First-principles data

HLE17 predicts that CuCd2GaTe2S2 (C2) has a calculated band gap of 1.19 eV. HSEsol gives Ba2Ta15O32 (R-3) a calculated band gap of 0.00 eV. HSE06 gives the (001) surface of MgRh2Si (Cmcm) (7.0-Å-thick slab) a calculated band gap of 0.00 eV. r2SCAN+rVV10 predicts that the (001) surface of Pb2RuBiO6 (P21/c) (8.3-Å-thick slab) (remark: not the ground state) has a calculated band gap of 0.56 eV. HSE06 gives the (100) surface of LaZrAs (P4/nmm) (10.4-Å-thick slab) a calculated band gap of 0.00 eV. HISS predicts that SrNiCuSi (P-6m2) has a calculated band gap of 0.00 eV. HSE06 gives Ga5SbAs2Se3 (Pmm2) a calculated band gap of 0.98 eV. PBEsol predicts that W2Co3Pt4 (C2/m) has a calculated band gap of 0.00 eV. PBEsol predicts that the (100) surface of YNiGe3 (Cmmm) (4.0 Å film) has a calculated band gap of 0.00 eV. Experiment gives bulk YNiGe3 (Cmmm) a band gap of 0 eV (a metal, no gap). HSE06 predicts that the (100) surface of Ni4Cu3Al (I4/mmm) (5.4 Å film) has a calculated band gap of 0.00 eV. SG4 gives CaPtSn (P-62m) a calculated band gap of 0.00 eV. HSE12 gives the (101) surface of Rb2ZrCl4Br2 (I4/m) (11.9-Å-thick slab) a calculated band gap of 4.98 eV. In the lab, bulk Rb2ZrCl4Br2 (alloy, Fm-3m) shows an optical gap of 3.78 eV (optical band gap). HSE06 gives the (100) surface of Ba2Sr2P2O (I4/mmm) (9.6-Å-thick slab) a calculated band gap of 1.11 eV. vdW-DF-cx+SOC predicts that K2MnH6 (Fm-3m) has a calculated band gap of 2.41 eV. HSE06 predicts that a (110)-oriented film of Ti4RhAg (thickness ≈ 8 Å, Au substituted for the outermost Rh) has a calculated band gap of 0.00 eV. HSE06 predicts that the (101) surface of Ta2W3 (P4/mmm) (12.5-Å-thick slab) has a calculated band gap of 0.00 eV. PBEsol+DMFT gives the (10-11) surface of CoNi2Al2 (R-3m) (9.1-Å-thick slab) a calculated band gap of 0.00 eV. HSEsol predicts that Ba2SrNb2O8 (R-3m) has a calculated band gap of 5.88 eV. SOGGA11 predicts that RbCr5S8 (C2/m) has a calculated band gap of 0.00 eV. HISS predicts that RbK4F5 (C2/m) has a calculated band gap of 9.09 eV. LDA predicts that the (11-20) surface of Cd2Zn3STe4 (R3m) (8.6 Å film) has a calculated band gap of 1.53 eV. HISS gives Mn3B4 (C2/m) a calculated band gap of 0.00 eV. When Mn3B4 (Immm) is measured, the band gap is 0 eV (metallic, no gap). HSE06+D3 gives a free-standing 2D crystal of ScSbSeTe2 (C2/m) (thickness of 2 layers) a calculated band gap of 1.49 eV. HSE06 predicts that the (001) surface of roterbärite (CuPdBiSe3) (20.0-Å-thick slab) has a calculated band gap of 1.34 eV. HSE06 gives Ta4GaGeC2 (P-6m2) a calculated band gap of 0.00 eV. PBEsol gives the (100) surface of Y4CS3 (I4/mmm) (8.1 Å film) a calculated band gap of 0.00 eV. LDA predicts that the (010) surface of orthorhombic cobalt diselenide (14.3-Å-thick slab) has a calculated band gap of 0.00 eV. As measured, bulk CoSe2 (pyrite, Pa-3) has a band gap of 0 eV (a metal, no gap). PBEsol+DMFT gives MnZn6Ga6 (C2/m) a calculated band gap of 0.00 eV. HSE06 predicts that the (11-20) surface of Ni5Cu (P-6m2) (6.1-Å-thick slab) has a calculated band gap of 0.00 eV. HSE06 predicts that the (10-10) surface of Hf6AlAs2 (P-62m) (12.5-Å-thick slab) has a calculated band gap of 0.00 eV. PBEsol predicts that HfRuNiSi2 (I-4m2) has a calculated band gap of 0.00 eV. HSE06 gives the (110) surface of Hf5Mn4Ru (P4/mmm) (6.7 Å film) a calculated band gap of 0.00 eV.